Simulation summary

r2SCAN predicts that Ti1 V2 (space group I4/mmm) has a V/N of 15 Å³/atom. r2SCAN+D3(BJ) gives RhClI2 (space group C2/m) a V/N of 30 Å³/atom. PET-OMAD-S (machine-learned potential) predicts that Cd2SnSe3S (space group P1) has a V/N of 27 Å³/atom. PBEsol predicts that Au2 In1 Sb1 (space group P-6m2) has a V/N of 22 Å³/atom. PET-MAD-S 1.6 (machine-learned potential) gives Hf3 In2 Ir2 Pd1 Zn1 (space group Amm2) a V/N of 18 Å³/atom. PET-OMat-S (machine-learned potential) predicts that Fe3AlSi2 (space group P6/mmm) has a V/N of 13 Å³/atom. PET-OMat-S (machine-learned potential) gives FeCo4Ni (space group P3m1) a V/N of 11 Å³/atom. r2SCAN gives Ag1 Al1 Hg2 S4 (space group Ama2) a V/N of 24 Å³/atom. r2SCAN predicts that Al4 N1 P3 (space group R3m) has a V/N of 18 Å³/atom. PBEsol gives Heusler HfPd2Al (space group Fm-3m) a V/N of 16 Å³/atom. PBEsol predicts that Ga1 Ru1 Sr2 (space group R3m) has a V/N of 32 Å³/atom. r2SCAN+D3(BJ)-ATM gives Al1 Ru3 Ta4 (space group P4/mmm) a V/N of 16 Å³/atom. PBEsol gives Zr2Ta3NbN2 (space group P4mm) a V/N of 15 Å³/atom. r2SCAN gives Ba1 Cd1 Pd1 Rh1 (space group Pmn2₁) a V/N of 26 Å³/atom. SevenNet-l3i5 (machine-learned potential) gives SrAsO3 (space group C2/m) a V/N of 13 Å³/atom. SevenNet-l3i5 (machine-learned potential) predicts that Bi2 O4 Zn1 (space group C2/m) has a V/N of 16 Å³/atom. LDA predicts that Al3 As1 In1 P3 (space group Pmm2) has a V/N of 22 Å³/atom. HISS gives Cr12 Si3 Sn1 (space group Fm-3) a V/N of 11 Å³/atom. PBEsol gives C2 Mo1 N1 Ti2 (space group Imm2) a V/N of 10 Å³/atom. PBEsol gives K2O (space group P-3m1) (remark: doubtful) a V/N of 30 Å³/atom. As measured, K2O (Fm-3m) has a volume of 22.22 Å³/atom (diffraction). EAM (force field) predicts that Cu1 Ni2 (space group I4₁/amd) has a V/N of 11 Å³/atom. MACE-MPA-0 (machine-learned potential) predicts that Ca1 Pb2 Sn1 Te4 (space group P2/m) has a V/N of 34 Å³/atom. PET-OMat-S (machine-learned potential) predicts that Nb2Si2BiSb (space group P4mm) has a V/N of 19 Å³/atom. r2SCAN+rVV10 predicts that K1 Na1 O2 Zn1 (space group C2/c) has a V/N of 15 Å³/atom. Experiment gives K1 Na1 O2 Zn1 (P21/c) a volume of 15.13 Å³/atom (diffraction). PBEsol gives Co1 Cu4 Ni3 (space group Fmm2) a V/N of 11 Å³/atom. MACE-MPA-0 (machine-learned potential) gives Fe4 Ru1 V5 (space group P4/mmm) a V/N of 12 Å³/atom. HSE06 predicts that Mg2Cd4Y3Ag3 (space group Imm2) has a V/N of 22 Å³/atom. r2SCAN predicts that Co1 Ge5 Pd2 Sb3 (space group P1) has a V/N of 20 Å³/atom. MACE-MPA-0 (machine-learned potential) predicts that Co4 Fe4 Mn2 Pd1 Pt1 (space group C2/m) has a V/N of 13 Å³/atom. PBEsol gives C2 F1 Sc4 (space group R-3m) a V/N of 15 Å³/atom. PBEsol predicts that SrCd6ZnAg3 (space group Amm2) has a V/N of 21 Å³/atom. PBEsol gives Cu1 Ni5 V2 (space group Cmmm) (remark: doubtful: it relaxed to a cell whose proportions differ from the given one's by over 8%) a V/N of 11 Å³/atom.